{"compound": "1T-platinum(IV) selenide", "system": "external pressure of 1.5 GPa", "method": "DFT-r2SCAN", "N(E) within ~0.2 eV of EF [states/eV per atom]": 0.194}
{"compound": "As1 Cd1 Cl1 Si1", "space_group": "P3m1, no. 156", "method": "rev-vdW-DF2", "ΔEf [eV per atom]": -0.01}
{"compound": "Re2 Se3 Te1", "system": "nanosheet", "method": "DFT-PBE", "ΔEf [eV per atom]": -0.13}
{"compound": "Mo4 S2 Se1 Te5", "space_group": "P3m1, no. 156", "method": "rev-vdW-DF2", "volume per atom [Å3/atom]": 22.7}
{"compound": "ReMoSTe3", "space_group": "P3m1", "method": "DFT-PBE", "N(E) within ~0.2 eV of EF [states/eV per atom]": 0.721}
{"compound": "Ag1 Pt2 Ti1", "space_group": "P4/mmm, no. 123", "method": "EAM (force field)", "remark": "without LO-TO splitting", "highest Γ-point phonon frequency [1/cm]": 252}
{"compound": "NaNbSe2", "space_group": "P63/mmc", "system": "+2.4% biaxial strain in the (0001) plane", "method": "DFT (LDA)", "electron effective mass [m₀]": 0.58}
{"compound": "Hf1 Pt1 Si1", "space_group": "F-43m, no. 216", "method": "GW (G₀W₀@PBE)", "computed band gap [eV]": 1.72}
{"compound": "Ge1 Pt4 Si3", "space_group": "Pm, no. 6", "method": "DFT-PBE", "N(E) within ~0.2 eV of EF [states/eV per atom]": 0.245}
{"compound": "neodymium copper oxide (Nd2CuO4)", "space_group": "I4/mmm, no. 139", "system": "-0.75% (001) biaxial strain", "method": "DFT-r2SCAN", "N(E) within ~0.2 eV of EF [states/eV per atom]": 1.251, "degree of spin polarisation around EF [%]": 93.66, "maximum local spin moment [μ_B]": 2.821, "E_strained − E_unstrained [meV/atom]": 1.881, "⟨σ∥⟩ (tension positive) [GPa]": -3.078, "observed": "unstrained Nd2CuO4 (I4/mmm): ordered moment = 1.3 μB (for Nd, 0.4 K, neutron diffraction)"}
{"compound": "Hf1 N4 Ti2 Zr1", "space_group": "Pmmm, no. 47", "system": "+0.8% (010) biaxial strain", "method": "DFT-PBEsol", "remark": "without LO-TO splitting", "highest Γ-point phonon frequency [1/cm]": 603}
{"compound": "Ag1 Sb2 Sn2", "space_group": "P-3m1, no. 164", "system": "external pressure of 2 GPa", "method": "DFT-PBE", "volume per atom [Å3/atom]": 24.9}
{"compound": "Ba2 Cu1 O6 Te1", "space_group": "I4/m, no. 87", "system": "in the Sr2CuTeO6 lattice", "method": "DFT-PBEsol", "bulk modulus [GPa]": 141}
{"compound": "rock-salt germanium(II) selenide", "space_group": "Fm-3m, no. 225", "method": "DFT-PBE", "volume per atom [Å3/atom]": 22.7, "observed": "GeSe (Pnma): volume = 22.91 Å³/atom (diffraction)"}
{"compound": "AlN", "space_group": "F-43m", "method": "GLLB-SC", "computed band gap [eV]": 5.98, "observed": "band gap = 5.34 eV (zincblende)"}
{"compound": "silicon(IV) oxide (SiO2)", "space_group": "Fddd, no. 70", "system": "+1% (001) biaxial strain", "method": "DFT-r2SCAN", "reciprocal of the direction-averaged inverse hole effective mass [m₀]": 2.379}
{"compound": "LiLaCr2O6", "space_group": "Pmc21", "method": "PBE+U", "computed lowest unoccupied minus highest occupied band energy on the Brillouin-zone sampling grid (can exceed the band gap, 0 if smaller than 0.1 eV) [eV]": 0.47}
{"compound": "Fe1 Sb1 Se3", "space_group": "R3, no. 146", "system": "-0.8% uniaxial strain parallel to [11-20]", "method": "DFT-PBEsol", "maximum local spin moment [μ_B]": 2.651, "E_strained − E_unstrained [meV/atom]": 0.217, "axial stress under uniaxial loading (tensile positive) [GPa]": -0.374}
{"compound": "Ga1 In1 Se2", "space_group": "P4/mmm, no. 123", "system": "+3% (001) biaxial strain", "method": "DFT-PBE", "computed band gap [eV]": 0.00}
{"compound": "WC2SiO8", "space_group": "Pm", "method": "PET-OMat-S (machine-learned potential)", "remark": "without LO-TO splitting", "highest Γ-point phonon frequency [1/cm]": 1930}
{"compound": "S1 Se1 Sn2", "system": "nanosheet", "method": "DFT-PBEsol", "mean nearest-neighbor separation [angstrom]": 2.626, "height difference Δz between the highest and lowest atoms [angstrom]": 2.760, "lattice constant a [angstrom]": 4.127, "b [angstrom]": 4.224, "mean first-shell distance ⟨R⟩ for the Sn site [angstrom]": 2.823}
{"compound": "Au3CdPb", "space_group": "P3m1", "method": "PET-OMAD-S (machine-learned potential)", "remark": "without LO-TO splitting", "highest Γ-point phonon frequency [1/cm]": 133}
{"compound": "SrCa2F6", "space_group": "I4/mmm", "system": "-2% biaxial strain in the (001) plane", "method": "r2SCAN+D3(BJ)", "electron effective mass [m₀]": 0.63}
{"compound": "Se1 Te2 Zn3", "space_group": "I4/mmm, no. 139", "method": "PET-OMAD-S (machine-learned potential)", "ΔEf [eV per atom]": -0.23}